Computed values

When a neutral C vacancy in Si2CGe [R3m] (28-atom cell) is calculated with rSCAN, the density of states within about 0.4 eV of the Fermi level is 0.162 states/eV per atom.
When Cd(Cu) (next to 3 Al and 9 Cu) in Co4Cu3Al7 [P3m1] (with 16.7% cadmium) is calculated with optB88-vdW, the density of states within about 0.4 eV of the Fermi level is 0.670 states/eV per atom, the spin polarisation near the Fermi level is -28.95 %, the net spin moment of the cell is 5.777 μB and the largest spin moment on one atom is 1.029 μB.
We ran r2SCAN meta-GGA on a neutral Lu-on-Cu antisite in LuCu4Al8 [Immm] (26-atom cell) and found that its density of states within about 0.4 eV of the Fermi level is 0.352 states/eV per atom.
When InAlPSb [P3m1] is calculated with DFT (PBEsol), the density of states within about 0.4 eV of the Fermi level is 0.128 states/eV per atom.
We ran r2SCAN meta-GGA on a sheet of TaWSe4 and found that its density of states within about 0.4 eV of the Fermi level is 0.446 states/eV per atom.
When CoTiO3 [R-3] is calculated with DFT (PBEsol), the density of states within about 0.4 eV of the Fermi level is 0.500 states/eV per atom, the spin polarisation near the Fermi level is -96.52 % and the largest spin moment on one atom is 2.419 μB. Measurements on it find an ordered moment of 3.08 μB (ilmenite, for Co, 1.5 K, neutron powder diffraction).
When Y(Gd) in CaCu5-type GdCo5 (1 out of 6) is calculated with DFT (PBEsol) (remark: not the ground state), the density of states within about 0.4 eV of the Fermi level is 1.480 states/eV per atom, the spin polarisation near the Fermi level is -64.52 %, the net spin moment of the cell is 76.19 μB and the largest spin moment on one atom is 6.762 μB.
We ran DFT (PBE) on a neutral Pt vacancy in orthorhombic PtSi [Pnma] (under -2% of biaxial strain in the (001) plane, 32-atom cell) and found that its density of states within about 0.4 eV of the Fermi level is 0.246 states/eV per atom.
We ran RPBE on a neutral Cu vacancy (14-fold site) in NiCu3Al4 [Pmmm] (32-atom cell) and found that its density of states within about 0.4 eV of the Fermi level is 0.219 states/eV per atom.
We ran DFT (PBEsol) on neutral O(i) in TaNbMoP3 [P3m1] (+1% biaxial strain in the (0001) plane, 24-atom supercell) and found that its density of states within about 0.4 eV of the Fermi level is 0.384 states/eV per atom.
When neutral Vac(Ir) in iridium ditelluride (IrTe2) [Pa-3] (24-atom host supercell) is calculated with DFT (PBE), the density of states within about 0.4 eV of the Fermi level is 0.516 states/eV per atom.
When TiMo7 [Cmmm] is calculated with r2SCAN meta-GGA, the density of states within about 0.4 eV of the Fermi level is 0.506 states/eV per atom.
When Sb(Si) (6-fold site) in PdNiSi2 [P21/m] (1 out of 16) is calculated with DFT (PBEsol), the density of states within about 0.4 eV of the Fermi level is 0.341 states/eV per atom.
When TiHf2NbO8 [Pmmm] is calculated with r2SCAN meta-GGA, the density of states within about 0.4 eV of the Fermi level is 0.298 states/eV per atom.
We ran DFT (PBE) on CoP3 [Im-3] (remark: doubtful) and found that its density of states within about 0.4 eV of the Fermi level is 0.054 states/eV per atom.
We ran r2SCAN meta-GGA on L12 AgPt3 and found that its density of states within about 0.4 eV of the Fermi level is 0.849 states/eV per atom.
We ran DFT (PBEsol) on Ni(Fe) (site 1 of 2) in Fe6GaBi [P-6m2] (1 out of 18) and found that its density of states within about 0.4 eV of the Fermi level is 0.817 states/eV per atom, its spin polarisation near the Fermi level is -22.84 %, its net spin moment of the cell is 38.15 μB and its largest spin moment on one atom is 2.282 μB.
When a neutral Ge vacancy (site 4 of 4) in Sn3Si5C4Ge4 [P3m1] (48-atom cell) is calculated with TPSS (remark: doubtful: the cells may differ in a second way, such as a distortion that only some of them made, so their differences needn't come from the stated change), the density of states within about 0.4 eV of the Fermi level is 0.121 states/eV per atom.
We ran r2SCAN+rVV10 on Pd2Si [P31m] and found that its density of states within about 0.4 eV of the Fermi level is 0.193 states/eV per atom.
We ran PBE+D3(BJ) on W2V2S5Te3 [Cm] and found that its density of states within about 0.4 eV of the Fermi level is 0.472 states/eV per atom.
When TiTaCN [R3m] is calculated with RPBE, the density of states within about 0.4 eV of the Fermi level is 0.332 states/eV per atom.
When YPbPS [P4/mmm] is calculated with DFT (PBEsol), the density of states within about 0.4 eV of the Fermi level is 0.106 states/eV per atom.
We ran DFT (PBEsol) on neutral Pt(Ni) in PtNiAl2 [I4/mmm] (32-atom host supercell) and found that its density of states within about 0.4 eV of the Fermi level is 0.396 states/eV per atom.
We ran DFT (PBEsol) on In substituting for Li in LiHg3 [P63/mmc] (under +1.2% of biaxial strain in the (0001) plane, 1 in 6) and found that its density of states within about 0.4 eV of the Fermi level is 0.299 states/eV per atom.